CrPdFe4 (F-43m) was studied in DFT (PBEsol) (remark: doubtful), where its formation energy equals 0.05 eV/atom. Within HSE06 hybrid DFT, Ta3Ti3N4 (P4mm, tetragonal) (remark: doubtful: it includes the strain energy of another functional's geometry) is found to have a formation energy of -1.16 eV/atom. Ag2HfBr5Cl (Cm, monoclinic) was studied in r2SCAN+rVV10, where its formation energy equals -1.31 eV/atom. In2GaAlP3As (Cm) was studied in MACE-MPA-0 (machine-learned potential), where its formation energy equals -0.35 eV/atom. Within DFT-LDA, Ni3PdZn4As4 (P-43m, cubic) is found to have a formation energy of -0.28 eV/atom. Within vdW-DF-cx, SnPtS2Se2 (Cm, monoclinic) (remark: doubtful: it includes the strain energy of another functional's geometry) is found to have a formation energy of -0.51 eV/atom. Ca4Au2BiP (P2/m, monoclinic) was studied in r2SCAN meta-GGA, where its formation energy equals -0.97 eV/atom. Y4Se3STe2 (C2) was studied in SevenNet-l3i5 (machine-learned potential), where its formation energy equals -1.77 eV/atom. Within vdW-DF2, Ga3InP3Sb (Amm2) is found to have a formation energy of -0.27 eV/atom. Within r2SCAN meta-GGA, CaMg5Se6 (C2/m, monoclinic) is found to have a formation energy of -1.59 eV/atom. YHfAu2Ge2 (P-3m1, trigonal) was studied in DFT (PBEsol), where its formation energy equals -0.64 eV/atom. TiVO3 (R3c, rhombohedral) was studied in r2SCAN meta-GGA (remark: not the ground state), where its formation energy equals -2.97 eV/atom. Within RPA@PBEsol, NbNiIrPt (Pmmm, orthorhombic) (remark: doubtful: it includes the strain energy of another functional's geometry) is found to have a formation energy of -0.51 eV/atom. Within r2SCAN+D3(BJ), PdO2 (P-3m1) is found to have a formation energy of -0.43 eV/atom. Within r2SCAN meta-GGA, Cu2HgSnS3Te (Cm, monoclinic) is found to have a formation energy of -0.33 eV/atom. SrLaPd2 (P4/mmm, tetragonal) was studied in HSE06 hybrid DFT (remark: doubtful: it includes the strain energy of another functional's geometry), where its formation energy equals -0.80 eV/atom. Sc3As2S (P-3m1, trigonal) was studied in PET-OMAD-S (machine-learned potential), where its formation energy equals -1.65 eV/atom. Sr4Au2N (I4/mmm, tetragonal) was studied in optB88-vdW (remark: doubtful: it includes the strain energy of another functional's geometry), where its formation energy equals -0.78 eV/atom. Within r2SCAN meta-GGA, Ca3NSb (P63/mmc, hexagonal) is found to have a formation energy of -1.23 eV/atom. In experiments on MoCo3 (P63/mmc), the formation enthalpy is -21.2 kJ/mol (298 K, solid-electrolyte emf data). D019 MoCo3 (P63/mmc, hexagonal) was studied in r2SCAN-L (remark: doubtful: it includes the strain energy of another functional's geometry), where its formation energy equals 0.00 eV/atom. BaSrZn2In2 (P-3m1, trigonal) was studied in PET-OMat-S (machine-learned potential), where its formation energy equals -0.35 eV/atom. Within r2SCAN meta-GGA, InGaSb2 (Cm, monoclinic) is found to have a formation energy of -0.21 eV/atom. Within r2SCAN meta-GGA, Zn6SSe4Te (P3m1, trigonal) is found to have a formation energy of -0.79 eV/atom. Within r2SCAN meta-GGA, Sr2AuP (R-3m, rhombohedral) is found to have a formation energy of -1.04 eV/atom. Ir2AgZn3 (Cmmm, orthorhombic) was studied in DFT (PBEsol), where its formation energy equals -0.14 eV/atom. Within DFT-LDA, SrIr2Si2 (I4/mmm, tetragonal) is found to have a formation energy of -0.92 eV/atom. Within HSE06 hybrid DFT, Ta4WMoPt2 (Amm2, orthorhombic) (remark: doubtful: it includes the strain energy of another functional's geometry) is found to have a formation energy of -0.40 eV/atom. TiIn3 (I4/mmm, tetragonal) was studied in PET-OMat-S (machine-learned potential), where its formation energy equals -0.04 eV/atom. Be2Si2Bi3Sb (C2, monoclinic) was studied in DFT (PBEsol), where its formation energy equals 0.27 eV/atom. CaPtP (I41md, tetragonal) was studied in TM, where its formation energy equals -1.06 eV/atom. CdSn2As2 (R-3m) was studied in BEEF-vdW, where its formation energy equals -0.05 eV/atom. YSc3C2 (R-3m, rhombohedral) was studied in HSE06 hybrid DFT, where its formation energy equals -0.56 eV/atom.